First-principles data

Compound; Symmetry; Functional; Volume [Å³/atom]; experiment
ZnAu3Ba4; No. 25; HSE06; 35; -
Ga2InAlPSb3; No. 6; LDA; 27; -
FeMgO2; No. 123; r2SCAN; 10; -
ScPd2Ga; P63/mmc; r2SCAN; 17; ScPd2Ga (Fm-3m): volume 15.97 Å³/atom (diffraction)
Ga3AlLa3; No. 44; SG4; 25; -
ZnCu6O8; No. 225; GAM; 13; -
V2Cu; Fmmm; PET-OMAD-S (machine-learned potential); 12; -
CsRbLi2SiO4; P-1; SevenNet-0+D3(BJ) (machine-learned potential); 15; -
BiCu2O3; No. 14; PBEsol; 13; -
TaBaSbO6; No. 149; r2SCAN; 16; -
AlSiP; Cm; PET-OMat-S (machine-learned potential); 21; -
Ga3AlTe2SSe; No. 8; rev-vdW-DF2; 27; -